Task: estimate the PBE+D3 result for wurtzite ZnS (under biaxial strain of -2.4% in the (11-20) plane).
Answer: calculated band gap 2.54 eV
Measurements on unstrained ZnS (2H, P63mc) find a band gap of 3.91 eV (2 K, gap at Gamma).

Task: estimate the SevenNet-l3i5 (machine-learned potential) result for MnVZrSc (space group Pmmm) (+4.5% [100]/[010] shear strain) (remark: not the ground state).
Answer: energy relative to the unstrained cell 2.333 meV/atom and shear stress 0.957 GPa

Q: What does DFT (PBE) give for SnCdO₃ (space group C2/m) (under biaxial strain of -2% in the (010) plane)?
A: The calculated smallest direct gap is 0.444 eV.
In the lab, unstrained SnCdO3 (Pnma) shows a band gap of 3.0 eV (powder).

Task: estimate the DFT (PBE) result for Pb₂SSe (space group R-3m) ([0001] axis strained uniaxially by +3%).
Answer: volume 28.7 Å³ per atom

Q: What does SevenNet-l3i5 (machine-learned potential) give for Sc₃SbSe₃Te₃ (space group Cm)?
A: The volume is 30.9 Å³ per atom.

Q: What does SevenNet-l3i5 (machine-learned potential) give for TiCa₃CP₂ (space group P-6m2)?
A: The elastic constant C44 is 32.70 GPa and the highest zone-centre vibration of the computed cell is 453.6 cm⁻¹.

Q: What does PBE+U give for Cr₄Cd₃O₆F₆ (space group I-43m)?
A: The volume is 18.3 Å³ per atom.

Task: estimate the DFT (PBE) result for a nanosheet of InSbSeTe₂ (in the BiSbSeTe₂ lattice) (remark: doubtful).
Answer: ionization potential 5.45 eV

Task: estimate the PET-OMAD-S (machine-learned potential) result for VGaS₄ (space group Cmcm) (under biaxial strain of +0.8% in the (001) plane).
Answer: volume 20.7 Å³ per atom

Q: What does HSE06@PBE give for LiK₅F₆ (space group P-3m1)?
A: The calculated smallest direct gap is 8.034 eV.

Task: estimate the r2SCAN meta-GGA result for ZnCd₃S₄ (space group P-43m) (external pressure of 6 GPa).
Answer: volume 21.9 Å³ per atom

Q: What does DFT (PBE) give for α-PbCsBr₃ ([110] axis strained uniaxially by +1%)?
A: The calculated band gap is 1.71 eV.